Calculations on ordered NaMg0.5Cd1.5AlTe4 in #81 with DFT-HSE06 yield a calculated band gap of 2.22 eV.
Calculations on TlAlTe2 in I4/mcm with G0W0 with spin-orbit coupling yield a calculated band gap of 1.22 eV.
Calculations on Si13As9 in P2/m with DFT-HSE06 yield a calculated band gap of 1.58 eV.
Calculations on MgGa6Al5Nb3O24 in #8 with r²SCANh yield a calculated band gap of 2.05 eV.
With DFT-HSE06, we obtain for HgAl2SiP4 in #121 a calculated band gap of 2.40 eV.
With DFT-HSE06, we obtain for Sn23O44 in #10 a calculated band gap of 1.14 eV.
With DFT-HSE06, we obtain for CsCuZrSe3 in Cmcm a calculated band gap of 1.02 eV.
Calculations on Pb7Sb2F20 in #11 with DFT-HSE06 yield a calculated band gap of 5.74 eV.
With HSEsol, we obtain for Rb4LiSn8TeI2BrCl16 in P1 a calculated band gap of 2.86 eV.
With DFT-HSE06, we obtain for B22P3S4 in #164 a calculated band gap of 3.94 eV.
With TASK, we obtain for CaMg2N2 in #164 a calculated band gap of 3.68 eV. In experiments on CaMg2N2 (P-3m1), the band gap is 3.2 eV (trigonal P-3m1, powder, 300 K, diffuse reflectance).
With DFT-HSE06, we obtain for KMg2ScS4 in #164 a calculated band gap of 3.19 eV.
With DFT-HSE06, we obtain for ZnHf2Zr3Ta2O16 in #1 a calculated band gap of 4.66 eV.
Calculations on CdBe4Te5 in #115 with DFT-HSE06 yield a calculated band gap of 2.37 eV.
With DFT-HSE06, we obtain for LiAl3V2S8 in #44 a calculated band gap of 1.60 eV.
Calculations on anticotunnite Li2O with DFT-HSE06 yield a calculated band gap of 7.49 eV. Experimentally, Li2O (Fm-3m) has a band gap of 8.0 eV.
Calculations on SiTe4 in #81 with DFT-HSE06 yield a calculated band gap of 0.40 eV.
With DD-r²SCANH, we obtain for LiMg2AlO4 in #65 a calculated band gap of 9.55 eV.
With DFT-r2SCAN, we obtain for WTe3O12 in #148 a calculated band gap of 2.32 eV.
Calculations on ScBeB2 in #164 with DFT-r2SCAN yield a calculated band gap of 0.00 eV.
With DFT-HSE06, we obtain for CsMoOBr2F3 in C2/m a calculated band gap of 2.32 eV.
Calculations on CsScO2 in Pbca with DFT-HSE06 yield a calculated band gap of 5.50 eV.
Calculations on Cs2TlCuTiTe4 in P212121 with DFT-r2SCAN yield a calculated band gap of 1.60 eV.
Calculations on Ti3Rh2SnO in Fd-3m with DFT-PBEsol yield a calculated band gap of 0.00 eV.
Calculations on (C2H6)(CH4)(HCl)2(PBrF2) in #2 with DFT-HSE06 yield a calculated band gap of 6.08 eV.
With DFT-HSE06, we obtain for NbVO5 in Pnma a calculated band gap of 3.27 eV.
Calculations on NaMo2O4 in P-1 (no spin) with DFT-HSE06 yield a calculated band gap of 0.77 eV.
With DFT-HSE06, we obtain for PbF4 in #139 a calculated band gap of 3.68 eV.
Calculations on SnGe in P63mc with DFT-HSE06 yield a calculated band gap of 0.00 eV.
With DFT-HSE06, we obtain for Ag2SiO3 in P212121 a calculated band gap of 1.77 eV.
Calculations on HfZrS6 in Pm with DFT-HSE06 yield a calculated band gap of 1.96 eV.
With DFT-HSE06, we obtain for RhPTe in #61 a calculated band gap of 1.08 eV.